DFT results

formula  symmetry  lab value  theory  volume [Å³/atom]
L10 FePt  P4/mmm  volume = 13.80 Å³/atom (diffraction)  LDA  13